Simulation summary

When Nb2W2Mo (I4/mmm, #139) ((001)-plane biaxial strain: +3%) is calculated with LDA (VWN), the density of states within about 0.2 eV of the Fermi energy is 0.566 states/eV per atom.
We ran revTPSS on Ga2TeS (R-3m, #166) and found that its density of states within about 0.2 eV of the Fermi energy is 0.436 states/eV per atom and its mean Fermi velocity ⟨v_F⟩ is 8.231 10⁵ m/s.
As measured, AlN (F-43m) has a smallest direct gap of 5.93 eV (film, spectroscopic ellipsometry). We ran GW (G₀W₀@PBE) on 3C-aluminium nitride and found that its theoretical minimum direct energy gap is 5.562 eV.
We ran MACE-MPA-0 (machine-learned potential) on SnSi4C (P3m1, #156) (remark: doubtful: it relaxed to a cell whose proportions differ from the given one's by over 8%) and found that its E_f is 0.39 eV per atom.
When Cd8Se5Te3 (P3m1, #156) ((0001)-plane biaxial strain: -2%) is calculated with PET-OMat-S (machine-learned potential), the volume is 31.5 Å³/atom.
We ran rev-vdW-DF2 on PbTiS3 (R3m) and found that its E_f is -0.98 eV per atom.
We ran PBE on zinc-blende SiGe ((001)-plane biaxial strain: -0.5%) and found that its volume is 21.9 Å³/atom.
We ran LDA on MoSSe (P-6m2, #187) and found that its E_f is -0.90 eV per atom.
We ran PBEsol on Cs2SnBrI5 (I4mm, #107) ((001)-plane biaxial strain: +2.4%) and found that its lattice strain perpendicular to the (001) planes is -2.680 %.
When Co (Fm-3m) is measured, the C12 is 160 GPa (298 K) and the Poisson's ratio is 0.337 (β (fcc), 298 K). When Co (hcp, P63/mmc) is measured, the longitudinal speed of sound is 5730 m/s (293 K). When Co (Fm-3m) is calculated with PBEsol (remark: doubtful), the elastic constant C12 is 199.4 GPa, the Poisson's ratio from the Hill-averaged bulk and shear moduli is 0.291 and the polycrystalline longitudinal sound velocity is 6.616 km s⁻¹.
We ran PBEsol on SiGe3 (P6_3mc, #186) and found that its volume is 21.9 Å³/atom.
When K2SbNbO6 (Fm-3m, #225) is calculated with PBEsol, the E_f is -2.17 eV per atom.